Computed values

Within HSE06, Sn3HfSSe7 (Cm) is found to have a calculated energy gap of 0.52 eV.

Within SG4, trigonal MgZn3SSe3 (No. 156) is found to have an atomic volume of 22.4 Å^3/atom.

orthorhombic Sc2Se3 (scandium(III) selenide) (No. 70) ((001) plane strained biaxially by -2%) was studied in GLLB-SC, where its calculated energy gap equals 1.40 eV. Experiment gives unstrained Sc2Se3 (Fddd) a band gap of 2.13 eV.

MgCu2O3 (Pmmn) (-0.5% uniaxial strain along [100]) was studied in PET-OMAD-S (machine-learned potential), where its atomic volume equals 9.9 Å^3/atom. Experiment gives unstrained MgCu2O3 (Pmmn) a volume of 9.94 Å³/atom (diffraction).

monoclinic Ge3As2Sb (No. 12) ((001)-plane biaxial strain: +3%, cell clamped out of plane) was studied in HSE06+D3, where its calculated minimum direct energy gap equals 0.667 eV, its E_strained − E_unstrained equals 13.39 meV per atom and its average in-plane stress (tensile positive) equals 2.699 GPa.

monoclinic CoPtBr6 (No. 12) (ISPIN = 1) was studied in r2SCAN+rVV10, where its calculated energy gap equals 0.00 eV.

Ti12CO3N2 (Cmm2) (at 2.5 GPa) was studied in HSE06, where its calculated energy gap equals 0.00 eV.

Within optB86b-vdW, Sn4AtI7 (Cm) is found to have a hole effective mass (harmonic mean over directions) of 0.826 m₀.

Within PBEsol+DMFT, Co3Ag2Cu2 (C2/m) is found to have a largest screened d-shell local moment in the paramagnetic phase of 0.928 Bohr magnetons, an instantaneous d-shell moment (maximum over sites) of 1.634 Bohr magnetons and a quasiparticle mass renormalisation of 2.534.

rhombohedral PtNi (No. 166) (ISPIN = 1) was studied in WC, where its average DOS within approximately ±0.4 eV of the Fermi level equals 1.924 states/eV per atom.

monoclinic W2Mo2Se3Te5 (No. 8) (pressurized to 2 GPa) was studied in r2SCAN+rVV10 (remark: doubtful), where its electron band mass equals 0.49 m₀.

Within rSCAN, Ga7AlSe8 (P3m1) is found to have an electron band mass of 0.43 m₀.

cubic Ir3Ga (No. 225) was studied in BEEF-vdW, where its calculated energy gap equals 0.00 eV.

Within optB86b-vdW, monoclinic C8H18N2O4 (No. 12) (pressurized to 1 GPa) is found to have a calculated energy gap of 4.82 eV.

monoclinic NbWGe2Si2 (No. 12) ((001) plane strained biaxially by +1.6%) was studied in PET-MAD-S 1.6 (machine-learned potential), where its atomic volume equals 15.1 Å^3/atom.

Within SevenNet-0 (machine-learned potential), tetragonal TaAg8 (No. 139) (remark: without LO-TO splitting) is found to have a highest optical phonon frequency at Γ of 146 1/cm.